Computed values

monoclinic B6N5Sb (space group Cm) by SCAN → density of states within about 0.4 eV of the Fermi level 0.146 states/eV per atom
monoclinic Hf2VS3Te3 (space group Cm) by rev-vdW-DF2 (remark: doubtful) → density of states within about 0.2 eV of the Fermi level 0.681 states/eV per atom
rhombohedral As8Se9 (space group R-3m), at the lattice parameters of As8Te9 by DFT-PBE (remark: doubtful) → density of states within about 0.4 eV of the Fermi level 0.130 states/eV per atom
Ge2SnSiO8 (space group Pm), +1% biaxial strain in the (001) plane by PET-OMat-S+D3(BJ) (machine-learned potential) → energy relative to the unstrained cell 2.258 meV/atom, mean in-plane stress, positive in tension 3.595 GPa
tetragonal ZrGeO4 (space group P-4m2) by DFT (LDA) → calculated smallest direct gap 1.188 eV
WSiC2 (space group Pm) by DFT (LDA) → density of states within about 0.4 eV of the Fermi level 0.343 states/eV per atom
rutile GeO2 (space group P4_2/mnm) by DFT (LDA) → calculated band gap 1.47 eV [measured: band gap 4.68 eV (rutile, 10 K, optical absorption)]
trigonal PtCuAl (space group P3m1), under 9 GPa by rev-vdW-DF2 → volume 13.6 Å³ per atom
tetragonal Zn2SSe (space group P-4m2), (110)-plane biaxial strain: +1.5% by WC → mean electron mass 0.11 electron masses
trigonal CaMg2Bi2 (space group P-3m1), (0001)-plane biaxial strain: +0.5% by DFT-r2SCAN → lowest optical phonon at the zone centre (negative if imaginary) 58.19 cm⁻¹
rhombohedral Zr3O (space group R-3c) by PW91 → density of states at the Fermi level 0.400 states/eV per atom
trigonal In4TeSeS2 (space group P3m1) by DFT (LDA) → energy of formation -0.47 eV per atom
Te2MoO9 (space group P-3m1), at 9 GPa by DFT-PBEsol → mean electron mass 0.27 electron masses
In4P2AsSb (space group R3m) by DFT-r2SCAN → energy of formation -0.30 eV per atom
tetragonal CeLaCo2Si2 (space group P4mm), (001)-plane biaxial strain: -0.5% by DFT-PBEsol → density of states within about 0.2 eV of the Fermi level 1.295 states/eV per atom, spin polarisation near the Fermi level 73.75 %, largest spin moment on one atom 0.498 μB, energy relative to the unstrained cell 0.378 meV/atom, mean in-plane stress, positive in tension -0.653 GPa
orthorhombic W2In2PSi (space group Amm2) by DFT (LDA) → energy of formation 0.03 eV per atom